Computed values

[r2SCAN-L] Au4InSnSb2 (I4/mmm), point defect Pd_Au (next to 2 In, 2 Sb and 2 Sn), substitution level 1/16 (remark: doubtful): electronic DOS in a window of about ±0.4 eV centered on the Fermi energy = 0.479 states/eV per atom
[MS2] IrAl3 (P6_3/mmc), point defect Ga_Al (11-fold site), with 16.7% gallium: electronic DOS in a window of about ±0.4 eV centered on the Fermi energy = 0.246 states/eV per atom
[r²SCAN] BaPtAuBi2 (010) (P2_1/m), 9.8 Å thick layer: electronic DOS in a window of about ±0.2 eV centered on the Fermi energy = 0.390 states/eV per atom
[HSE06] Fr2NaTlCl6 (Fm-3m): a = 10.84 angstrom
[WC] Ba4SnPbBi5 (Pm): electronic DOS in a window of about ±0.4 eV centered on the Fermi energy = 0.506 states/eV per atom
[HISS] SnAs (10-10) (P6_3/mmc), 13.7 Å thick layer: electronic DOS in a window of about ±0.2 eV centered on the Fermi energy = 0.260 states/eV per atom
[rev-vdW-DF2] Pd3InAs (P1), Ge substituting for In (site 1 of 2), 1 in 6: electronic DOS in a window of about ±0.4 eV centered on the Fermi energy = 0.390 states/eV per atom
[PET-OMat-S (machine-learned potential)] Co3TlInO8 (Cm): transverse wave speed cT in a polycrystalline solid = 2.824 km/s, θD from elastic constants = 423.0 K
[PET-OMat-S (machine-learned potential)] Cd4Hg2Se3Te3 (P3m1), point defect Te_Se^× (site 1 of 3), vs. pure elements, 36 atoms/cell: formation energy E_f = 0.22 eV
[PBEsol] In7AlP8 (Fmm2), point defect V_In^× (site 3 of 3), vs. pure elements, 32 atoms/cell (remark: doubtful): formation energy E_f = 4.11 eV
[PBEsol+D3(BJ)] Sr3Bi2 (10-11) (R-3c), 10.4 Å thick layer (remark: doubtful: it includes the strain energy of another functional's geometry): surface formation energy = 0.61 J/m²
[MEAM (force field)] V11Pt (001) (Immm), 6.2 Å thick layer: surface formation energy = 2.59 J/m²
[PBEsol] AuBiOSe (P21): a = 5.625 angstrom, lattice parameter b = 5.702 angstrom, unit-cell edge length c = 10.38 angstrom
[LDA] ScCo2ZnGe2 (P-3m1), Al substituting for Co, 1 in 12: electronic DOS in a window of about ±0.4 eV centered on the Fermi energy = 0.687 states/eV per atom
[r²SCAN] Nb4VMn5 (P4/mmm), (110) surface, 6.3 Å film (remark: doubtful): magnetic moment per atom = 0.65 μB/atom
[LDA] tetragonal BiOCl (P4/nmm): mean atomic volume = 18.0 Å^3/atom; vs experiment: volume 18.59 Å³/atom (diffraction)
[HSE06] Si2CGe (Pmm2): electronic DOS in a window of about ±0.4 eV centered on the Fermi energy = 0.053 states/eV per atom
[BEEF-vdW] FeCo4Pt (10-10) (P6/mmm), 13.8 Å thick layer (remark: doubtful: it includes the strain energy of another functional's geometry): surface formation energy = 2.17 J/m²
[LDA] Mg3Zn2 (Immm), (100) surface, 8.8 Å film: vacuum work function = 4.19 eV
[HSE06] Y2CS (R-3m), point defect C_S^×, vs. pure elements, 28 atoms/cell (remark: doubtful: it includes the strain energy of another functional's geometry): formation energy E_f = 7.34 eV
[PBEsol] Ta4ReWMn2 (Pmm2): heat of formation = -0.23 eV per atom
[LDA] rhombohedral BN, point defect He_i^×, calculated in a cell of 50 atoms: computed maximum gap around the Fermi energy = 3.954 eV, computed energy separation between the highest filled and lowest empty states = 3.954 eV; vs experiment: undoped BN (3-layer polytype, R3m): optical gap 5.95 eV (8 K, micro-photoluminescence)
[PBEsol] GeSiC (P1), neutral Si-on-Ge antisite (site 4 of 4), 48-atom cell: electronic DOS in a window of about ±0.4 eV centered on the Fermi energy = 0.155 states/eV per atom
[WC] InCdBr3 (Pnma), (001) surface, 15.1 Å film: E_vac − E_CBM = 3.71 eV